DFT results

r2SCAN meta-GGA gives chalcopyrite CuBS2 a largest eigenvalue of κ_lat (r2SCAN, phonon BTE, T = 300 K) of 12.84 W/(m·K).
r2SCAN meta-GGA gives La3Au3Sb4 [I-43d, No. 220] a bulk modulus B of 78 GPa.
r2SCAN meta-GGA gives tristrontium aluminate (Sr3Al2O6) [Cm, No. 8] a V/N of 16.9 Å^3/atom.
r2SCAN+rVV10 gives a (11-20)-oriented surface of ZnAlAsSe [R3m, No. 160] an ionization potential (IP) of 5.79 eV.
Boltzmann equation in r2SCAN+U gives Li5NiMn2O8 [C2/m, No. 12] a relative contribution of phonon coherences to the lattice thermal conductivity at 300 K (BTE, r2SCAN+U) of 16.21 % and a mean fractional linewidth ⟨Γ/ω⟩ at T = 300 K from the r2SCAN+U phonon Boltzmann equation of 7.42 %.
r2SCAN meta-GGA predicts that dihafnium nitride (Hf2N) [P42/mnm, No. 136] has a V/N of 15.3 Å^3/atom.
r2SCAN meta-GGA gives Ti5Si4 [P41212, No. 92] a spectral bandwidth of optical hyperbolicity of 0.00 eV, a chroma C* of 5, a lightness L* of 76, an a* of 0.00, a CIE 1976 colour parameter b* of 5 and a minimum ħω_p over polarizations of 1.44 eV.
GGA-PBEsol predicts that ScNiAl2 [Cmcm, No. 63] has a magnetization M of 0.00 μ_B/atom.
HSE06 hybrid DFT predicts that CsTmHgS3 [Cmcm, No. 63] (remark: 4f levels left out) has a computed minimum direct band gap of 3.06 eV and a computed Eg (with SOC) of 3.04 eV.
r2SCAN, for the best-conducting or the mean polarisation predicts that Pd5InAl2 [I4/mmm, No. 139] (remark: above a zero of ε1 at 3.85 eV that is too damped to count) has a lowest plasmon energy for the most conductive or the average polarisation of 14.89 eV.
r2SCAN meta-GGA gives K2CuNbSe4 [Fddd, No. 70] a V/N of 29.5 Å^3/atom.
r2SCAN+rVV10 gives Mg3SeS2 [P-3m1] a G-modulus of 55 GPa and an E of 132 GPa.
r2SCAN meta-GGA gives In2SnSe [I-42d, No. 122] (remark: without scattering by electrons) a BTE-calculated LTC along the a axis at 300 K using r2SCAN of 4.05 W/(m·K), a κ_lat,b (300 K, BTE, r2SCAN) of 4.05 W/(m·K), a lattice thermal conductivity along [001] at 300 K obtained by solving the BTE with r2SCAN force constants of 3.82 W/(m·K), an isotopically pure average lattice thermal conductivity at 300 K (r2SCAN, BTE) of 3.99 W/(m·K) and a largest eigenvalue of κ_lat (r2SCAN, phonon BTE, T = 300 K) of 4.05 W/(m·K).
r2SCAN+rVV10 predicts that KAgGeF6 [P312, No. 149] has a G-modulus of 9 GPa and an E of 24 GPa.
phonons at Γ and the response to a field (r2SCAN+rVV10) gives Ga4GeSb2Se [I-42m] (temperature: 300, carriers: holes, doping: 19) a DC dielectric constant specified in the AMSET settings of 17.2 and a polar phonon effective energy ħω_eff of 25 meV.
HSE06 hybrid DFT gives CaZn2P2 [P-3m1, No. 164] an E_f of -0.81 eV atom⁻¹.
r2SCAN meta-GGA predicts that Tb2CoOs3 [R-3m] (remark: 4f moments left out) has a magnetization M of 0.19 μ_B/atom.
r2SCAN meta-GGA gives BaPtGe3 [I4mm, No. 107] a V/N of 21.7 Å^3/atom. In experiments on BaPtGe3 (I4mm), the volume is 21.31 Å³/atom (293 K, diffraction).
r2SCAN+rVV10 predicts that TaTeS [P21/m] has a V/N of 23.3 Å^3/atom.
r2SCAN meta-GGA gives SmFeAl4 [Pmma] (remark: 4f moments left out) a magnetization M of 0.00 μ_B/atom.
HSE06 hybrid DFT predicts that CdAlSbS [Pmn21, No. 31] (temperature: 300, grain: 20) has a phonon thermal conductivity in the direction of highest conductivity at 300 K from HSE06 Boltzmann transport calculations of 9.42 W/(m·K), an isotropic average of κl at 300 K in the absence of isotopic disorder (HSE06 Boltzmann transport calculation) of 8.31 W/(m·K), a 4ph share of the total scattering rate of heat-carrying phonons at 300 K (HSE06 phonon BTE) of 13.6 %, a phonon mean free path at which the normalized cumulative κL reaches 0.5 (BTE with HSE06, T = 300 K) of 182.1 nm, a lattice thermal conductivity along the a axis at 300 K from the Boltzmann transport equation with HSE06 of 9.42 W/(m·K) and a κ_lat along the b axis at 300 K from the phonon Boltzmann equation in HSE06 of 6.83 W/(m·K).
G0W0@r2SCAN (with r2SCAN's spin-orbit coupling added) predicts that Na2ZnPtO4 [P2/m] has a computed direct bandgap Eg,dir (G0W0 with SOC) of 3.55 eV and a computed difference between the direct and fundamental band gaps (G0W0+SOC) of 0.38 eV.
r2SCAN+rVV10 predicts that Ta8Ru [I4/mmm] has a density of 16.53 g/cc, an E_compound − E_competing phases of 7 meV per atom, a cohesive energy (E_coh) of 8.31 eV atom⁻¹ and a DOS(EF) of 0.92 per eV per atom.
r2SCAN meta-GGA predicts that Pr2Co2GaC [Immm, No. 71] has an E_f of -0.33 eV atom⁻¹.